- Mg2TaVIr4 (space group R-3m): DFT (PBE) crystallographic density Dx 14.39 g cm⁻³, crystal binding energy relative to isolated atoms 6.19 eV per atom, total density of states (TDOS) at EF 1.07 per eV per atom
- MoOCl3 (space group P42nm): r2SCAN+rVV10 (remark: the magnetic order is undecided) magnetization M 0.00 μB per atom
- Nb2SeI6 (space group #9): r2SCAN+rVV10 ΔEf -0.62 eV per atom
- NaLi4CuN2 (space group P6/mmm): HSE06 hybrid DFT atomic volume 11.9 Å^3/atom
- europium ruthenium iridium arsenide (Eu2Ru3IrAs4) (space group #21): r2SCAN meta-GGA ΔEf -0.78 eV per atom
- scandium vanadium nickel silicide (ScVNi2Si2) (space group #31): DFT (PBE) crystallographic density Dx 5.53 g cm⁻³, crystal binding energy relative to isolated atoms 5.40 eV per atom, total density of states (TDOS) at EF 0.35 per eV per atom
- Cs3Fe4(PO4)4 (space group P1): r2SCAN meta-GGA (remark: the magnetic order is undecided) magnetization M 0.01 μB per atom
- Li5Cu3S4 (space group P-42m): r2SCANh atomic volume 14.5 Å^3/atom
- H3SBr (space group #160): rev-vdW-DF2 magnetization M 0.00 μB per atom
- FeO2H (space group #166): r2SCAN meta-GGA ΔEf -1.35 eV per atom; vs expt.: FeO2H (α, goethite, Pnma): formation enthalpy -562.6 kJ/mol (298 K)
- ytterbium iridium arsenide (YbIrAs) (space group #189), spin polarization neglected: r2SCAN meta-GGA atomic volume 17.9 Å^3/atom
- hafnium osmium arsenide (HfOsAs) (space group #62): r2SCAN meta-GGA ΔEf -0.62 eV per atom
- francium strontium bismuth arsenide (Fr2Sr2BiAs) (space group #11): r2SCAN+rVV10 atomic volume 42.0 Å^3/atom
- BeAl2S4 (space group Pnma): r2SCANh theoretical Eg 3.67 eV
- Li5ScIr2 (space group I-42d): r2SCAN meta-GGA magnetization M 0.00 μB per atom
- lanthanum zinc germanide (La2Zn6Ge3) (space group #189): DFT (PBE) atomic volume 19.6 Å^3/atom; vs expt.: volume 19.41 Å³/atom (diffraction)
- copper manganese titanium oxide (CuMn2TiO6) (space group #2): r2SCAN meta-GGA (remark: the magnetic order is undecided) magnetization M 0.00 μB per atom
- ZnCoMn2O4 (space group P-42m): r2SCAN+U atomic volume 12.5 Å^3/atom
- Y8As3I8 (space group #10): r2SCAN+rVV10 (remark: the magnetic order is undecided) site magnetic moment (max.) 0.25 μ_B, saturation magnetisation μ_0M_s 0.00 T, unsigned degree of spin polarisation at EF 0.0 %, energy of the lowest non-ferromagnetic order relative to the ferromagnetic state -0.6 meV per magnetic atom
- LiLuOF2 (space group #11): r2SCAN meta-GGA crystallographic density Dx 6.66 g cm⁻³, crystal binding energy relative to isolated atoms 5.81 eV per atom
- iron ruthenium silicide (Fe2RuSi2) (space group #12): DFT (PBE) site magnetic moment (max.) 2.83 μ_B, saturation magnetisation μ_0M_s 0.41 T, unsigned degree of spin polarisation at EF 66 %, energy of the lowest non-ferromagnetic order relative to the ferromagnetic state 13 meV per magnetic atom
- AlAsO3 (space group #14): HSE06 hybrid DFT theoretical direct gap Eg^dir 5.92 eV
- Cs2MgH4 (space group I4/mmm): r2SCAN meta-GGA crystallographic density Dx 2.62 g cm⁻³, decomposition energy (negative if stable) 146 meV atom⁻¹, crystal binding energy relative to isolated atoms 1.96 eV per atom
- cesium iridium fluoride (Cs2IrF6) (space group #164): r2SCAN meta-GGA (remark: the magnetic order is undecided) magnetization M 0.00 μB per atom